Computed values

Compound  Symmetry  Case  Method  Volume [Å3/atom]  experimental value
HfO8Sn3  P-42m  at 2 GPa  SCAN  11.0  -
Br6Cs2CuPb  Fm-3m  -  r²SCAN  33.6  -
CdCeCuO4  I4mm  +1% uniaxial strain along [110]  r²SCAN  12.6  -
NbSe3TeTi  P3m1  +1.5% biaxial strain in the (0001) plane  rev-vdW-DF2  23.1  -
ZrSiO4  F-43m  at 5 GPa  r²SCAN  22.4  ZrSiO4 (I41/amd) at ambient pressure: volume 10.97 Å³/atom (diffraction)
MgO2Sn  Imma  Imma order  r2SCAN+D3(BJ)-ATM  16.4  -
AlCo4Gd  P6/mmm  -  PBE+U  14.4  -
ScSn6Ti6  P6/mmm  -  GGA-PBE  20.8  -